Calculated properties

Q: What does r²SCAN-L give for Al2Co3Nb (space group P4/mmm)?
A: The DOS near EF (about ±0.2 eV) is 0.516 states/eV per atom.

Measurements on S (Fddd) find a volume of 25.32 Å³/atom (diffraction).
Q: What does BEEF-vdW give for sulphur (space group C2221)?
A: The volume is 30.8 Å3/atom.

Q: What does PET-OMat-S (machine-learned potential) give for InTi4N2S (space group P-6m2) (+2.4% (11-20) biaxial strain)?
A: The volume is 13.9 Å3/atom.

Experiment gives TiGe2 (Fddd) a = 8.611, b = 5.031, c = 8.789 Å (powder XRD, on the paper's own axes). Experiment gives unstrained TiGe2 (TiSi2 type, Fddd) a density of 6.69 g/cm³ (X-ray).
Task: estimate the DFT (r2SCAN) result for C54 titanium digermanide (-0.5% (010) biaxial strain).
Answer: unit-cell edge length a 5.020 Å, unit-cell parameter b 8.637 Å, unit-cell parameter c 8.688 Å, ρ_calc 6.810 g/cm3, average distance from each atom to its closest neighbor 2.605 Å and minimum distance from Ge to its nearest neighbors 2.605 Å

Q: What does HISS give for In2TlCsICl3 (space group Cm)?
A: The average electron effective mass is 0.78 m0.

Task: estimate the LAK result for Al4CO4 (space group Cmc21) (+2% biaxial strain in the (001) plane).
Answer: average electron effective mass 0.39 m0

Task: estimate the rVV10 result for Ge3H10Cl2N2O4 (space group P-1).
Answer: volume 12.5 Å3/atom

Q: What does PET-OMat-S (machine-learned potential) give for IrAg2Cu2Al5 (space group Cm)?
A: The lowest q = 0 optical phonon frequency ν_opt (minus sign if imaginary) is 67.20 cm⁻¹.

Task: estimate the PET-OMAD-S (machine-learned potential) result for GaInNAs (space group Pmm2).
Answer: volume 18.6 Å3/atom

Task: estimate the DFT (r2SCAN) result for CuZnMg5Ca (space group C2).
Answer: volume 22.1 Å3/atom

Q: What does DFT (r2SCAN) give for GaPdLaSi (space group Cmcm) (remark: without LO-TO splitting)?
A: The highest phonon wavenumber at q = 0 (without LO–TO splitting) is 307 cm⁻¹.

Q: What does HSE12s give for La2GeBr2 (space group P-3m1)?
A: The calculated band gap Eg is 0.56 eV.

Task: estimate the AM05 result for Al3Y2Si2 (space group C2/m) (-3.6% (100) biaxial strain).
Answer: DOS near EF (about ±0.2 eV) 0.298 states/eV per atom

Task: estimate the hybrid DFT (HSE06) result for Cu4Pd4La3 (space group Immm) (ε_[100] = +0.5%, uniaxial).
Answer: DOS near EF (about ±0.4 eV) 0.360 states/eV per atom, elastic strain energy 0.116 meV/atom and uniaxial stress (tension positive) 0.422 GPa

Q: What does PET-OMat-S (machine-learned potential) give for InAgPd2Sc4 (space group R-3m)?
A: The ΔHf is -0.60 eV atom⁻¹.

Task: estimate the Stillinger-Weber (force field) result for Zn5Hg2Se7 (space group I-4m2).
Answer: volume 24.2 Å3/atom